Crystal & Space group & Case & Functional & Remark & Result & experiment \\
\hline
Pt7FeNi8 & Fmmm & - & r2SCAN+rVV10 & - & electronic density of states near the Fermi level (within about 0.4 eV) 0.912 states/eV per atom; spin polarisation near the Fermi level -58.38 %; largest local spin magnetic moment μ_spin 3.369 Bohr magnetons & - \\
ZrCo4Al8 & I4/mmm & - & MS2 & - & electronic density of states near the Fermi level (within about 0.4 eV) 0.538 states/eV per atom & - \\
Hf2NbTiO8 & P-4m2 & on the lattice of Hf2GeTiO8 & GGA-PBE & doubtful & electronic density of states near the Fermi level (within about 0.4 eV) 0.309 states/eV per atom; spin polarisation near the Fermi level 34.65 % & - \\
Ti3VO8 & Cmmm & (001) plane strained biaxially by +2.4% & WC & doubtful & electronic density of states near the Fermi level (within about 0.4 eV) 0.292 states/eV per atom; spin polarisation near the Fermi level 82.29 % & - \\
MgCo3O4 & P2/m & -3.6% uniaxial strain along [010] & GGA-PBEsol & - & electronic density of states near the Fermi level (within about 0.4 eV) 0.671 states/eV per atom; largest local spin magnetic moment μ_spin 2.337 Bohr magnetons; E_strain 7.765 meV atom⁻¹; σ (uniaxial, tension positive) -8.127 GPa & - \\
TeMoO6 & P21/m & at the lattice parameters of WMoO6 & rVV10 & doubtful & electronic density of states near the Fermi level (within about 0.4 eV) 0.183 states/eV per atom & - \\
Sn2Si4C5Ge & P3m1 & - & PBEsol+D3(BJ) & - & electronic density of states near the Fermi level (within about 0.4 eV) 0.131 states/eV per atom & - \\
TiVO4 & P21/c & (001) plane strained biaxially by +1.5% & r²SCAN & doubtful & electronic density of states near the Fermi level (within about 0.4 eV) 0.344 states/eV per atom; spin polarisation near the Fermi level 97.61 % & - \\
HfWTi2O8 & Pmm2 & (001) plane strained biaxially by +0.75% & GGA-PBEsol & - & electronic density of states near the Fermi level (within about 0.4 eV) 0.144 states/eV per atom; E_strain 1.001 meV atom⁻¹; avg. in-plane stress (+ = tension) 1.260 GPa & - \\
FeGe2 & Fmmm & (110) plane strained biaxially by -2% & GGA-PBEsol & doubtful: the run may have ended in a false, metastable or unconverged electronic or spin state & electronic density of states near the Fermi level (within about 0.4 eV) 0.445 states/eV per atom; largest local spin magnetic moment μ_spin 1.222 Bohr magnetons & unstrained FeGe2 (I4/mcm): ordered moment = 1.2 μB (for Fe) \\
Nb3MoSe6Te2 & Pm & - & LDA & doubtful & electronic density of states near the Fermi level (within about 0.4 eV) 0.624 states/eV per atom & - \\
Nb3Ru6Co2Ni & Pmm2 & at a pressure of 4 GPa & GGA-PBE & - & electronic density of states near the Fermi level (within about 0.4 eV) 0.998 states/eV per atom & - \\
rhombohedral Bi & - & - & r²SCAN & doubtful & electronic density of states near the Fermi level (within about 0.4 eV) 0.119 states/eV per atom & - \\
GeSi6C7 & R3m & at a pressure of 3 GPa & vdW-DF-cx & - & electronic density of states near the Fermi level (within about 0.4 eV) 0.204 states/eV per atom & - \\
AgBi2 & P21/m & - & GGA-PBEsol & - & electronic density of states near the Fermi level (within about 0.4 eV) 0.403 states/eV per atom; highest zone-center phonon frequency of the computed cell 107.3 1/cm & - \\
Ti3Co3Cu2Al4 & C222 & - & GGA-PBEsol & - & electronic density of states near the Fermi level (within about 0.4 eV) 0.919 states/eV per atom & - \\
AuAg9In2 & P4/mmm & +2.4% biaxial strain in the (100) plane & r²SCAN & - & electronic density of states near the Fermi level (within about 0.4 eV) 0.251 states/eV per atom & - \\
CdTe5 & Pmna & ε_[010] = +1%, uniaxial & PBEsol+D3(BJ) & - & electronic density of states near the Fermi level (within about 0.4 eV) 0.510 states/eV per atom & - \\
Ta3Nb4N7 & C2/m & - & GGA-PBE & - & electronic density of states near the Fermi level (within about 0.4 eV) 0.388 states/eV per atom & - \\
MnTe & R-3m & - & GGA-PBEsol & - & electronic density of states near the Fermi level (within about 0.4 eV) 0.280 states/eV per atom; largest local spin magnetic moment μ_spin 3.998 Bohr magnetons & MnTe (NiAs type, P63/mmc): ordered moment = 5 μB (for Mn) \\
SiSe2 & Pa-3 & - & PBE+D3(BJ) & - & electronic density of states near the Fermi level (within about 0.4 eV) 0.402 states/eV per atom; relative energy vs. the Ibam polymorph 330.6 meV atom⁻¹ & - \\
RbTeSeO6 & Imma & - & rev-vdW-DF2 & - & electronic density of states near the Fermi level (within about 0.4 eV) 0.093 states/eV per atom & - \\
WTi2VS8 & Cmm2 & +2.4% biaxial strain in the (001) plane & LDA & - & electronic density of states near the Fermi level (within about 0.4 eV) 0.616 states/eV per atom; E_strain 13.79 meV atom⁻¹; avg. in-plane stress (+ = tension) 4.968 GPa & - \\
Co3PdB2 & Fmm2 & ↑↓↑↓ spin stacking of (100) planes & GGA-PBEsol & - & electronic density of states near the Fermi level (within about 0.4 eV) 1.196 states/eV per atom; largest local spin magnetic moment μ_spin 0.822 Bohr magnetons; energy relative to the ferromagnetically initialized state 48.69 meV per Co atom & - \\
Co3S4 & Fd-3m & - & r²SCAN & - & electronic density of states near the Fermi level (within about 0.4 eV) 0.651 states/eV per atom & - \\
Nb2WMoSe8 & Imm2 & +1% biaxial strain in the (010) plane & r2SCAN+rVV10 & doubtful & electronic density of states near the Fermi level (within about 0.4 eV) 0.378 states/eV per atom & - \\
HfZrMoN3 & P3m1 & (0001) plane strained biaxially by +2.4% & optB88-vdW & - & electronic density of states near the Fermi level (within about 0.4 eV) 0.423 states/eV per atom & - \\
MnNi2Si & Pm-3m & - & LDA & not the ground state; doubtful: the average over energy may be far from the value at the Fermi level itself, and can even change the other way & electronic density of states near the Fermi level (within about 0.4 eV) 0.769 states/eV per atom & - \\
Pd2NI & P42 & - & LDA & - & electronic density of states near the Fermi level (within about 0.4 eV) 0.711 states/eV per atom & - \\
W3VSi8 & P2/m & - & RPBE & - & electronic density of states near the Fermi level (within about 0.4 eV) 0.243 states/eV per atom & - \\
Sn4SSe7 & P3m1 & - & LDA & doubtful & electronic density of states near the Fermi level (within about 0.4 eV) 0.406 states/eV per atom & - \\
MnFe2Pd2Ni7 & Pmm2 & ε_[010] = +1.6%, uniaxial & TPSS & - & electronic density of states near the Fermi level (within about 0.4 eV) 0.712 states/eV per atom; spin polarisation near the Fermi level -47.26 %; largest local spin magnetic moment μ_spin 3.631 Bohr magnetons & - \\